crystal  symmetry  case  functional  atomic volume [A^3/atom]  experiment
RbW2O6  Fm-3m  -  PET-OMAD-S (machine-learned potential)  13.0  -
ordered Ge0.25Si0.75  Pmn21  ε_biax = -0.75% in the (001) plane  GGA-PBEsol  20.5  -
calcite-type ScBO3  -  -  PET-OMat-S (machine-learned potential)  10.3  volume 9.93 Å³/atom (diffraction)
Th-Co-Ga compound ThCoGa4  Cmcm  -  GGA-PBEsol  17.3  -